Computed values

| Formula | Space group | Case | Theory | Remark | Result | measured |
|---|---|---|---|---|---|---|
| wurtzite cadmium telluride | P6_3mc, hexagonal | - | PBE | - | cell volume per atom 36 Å3/atom | CdTe (F-43m): volume 34.01 Å³/atom (diffraction) |
| (0001) CoAlO3 surface | R-3, rhombohedral | thickness t = 8.6 Å | PBEsol | - | E_vac − E_VBM 6.8 eV | - |
| Sn2PbSi | P2_1/m, monoclinic | As substitutional on Pb (As_Pb), site fraction 1/8 | PBEsol | - | electronic DOS in a window of about ±0.4 eV centered on the Fermi energy 0.170 states/eV per atom | - |
| CsSrBr3 (cesium strontium bromide) | Pnma, orthorhombic | (100) slab, thickness t = 8.4 Å | PBE+D4 | doubtful: it includes the strain energy of another functional's geometry | surface energy 0.3 J m⁻² | - |
| ZrTiN2 | R-3m | neutral Ti vacancy, 28-atom cell, from the pure elements | PBE | - | energy of formation 2.9 eV | - |
| SiC (silicon carbide) | P6_3/mmc, hexagonal | (10-10) slab, thickness t = 12.4 Å | r2SCAN | - | work function φ 6.1 eV | SiC (phase not stated): work function 3.5 eV (apparent (Richardson) work function, thermionic emission) |
| Os | P63/mmc | Co substituting for Os, 1 in 36 | SevenNet-0 (machine-learned potential) | - | substitutional energy 0.6 eV | - |
| ordered Hf0.8Ti0.2N | R-3m, rhombohedral | C substitutional on N (C_N) (site 3 of 3), x_C = 6.67% | PBE | - | electronic DOS in a window of about ±0.4 eV centered on the Fermi energy 0.327 states/eV per atom | - |
| beta-Li3PO4 | Pmn21 | neutral Li vacancy (site 1 of 2), 32-atom cell | PBE+D3(BJ) | - | theoretical largest spacing between adjacent energy levels near the Fermi level 5.940 eV; theoretical occupied-unoccupied gap 0.000 eV | undoped Li3PO4 (Pnma): optical gap 8.37 eV (single crystal, 78 K, optical absorption edge at K = 100 cm-1) |
| NaCu2 | Fd-3m | Zr substituting for Na, 1 in 8 | MACE-MPA-0 (machine-learned potential) | - | substitutional energy -0.1 eV | - |
| (110) rocksalt barium sulfide surface | Fm-3m, cubic | thickness t = 6.8 Å | PBE0@PBE | - | theoretical band gap E_g 2.9 eV | bulk BaS (rock salt, Fm-3m): band gap 3.8 eV (indirect) |
| (001) rocksalt cesium chloride surface | - | thickness t = 13.8 Å | PBEsol+D3(BJ) | - | E_vac − E_VBM 5.8 eV | CsCl (Pm-3m): ionisation energy 7.71 eV (photoelectric threshold) |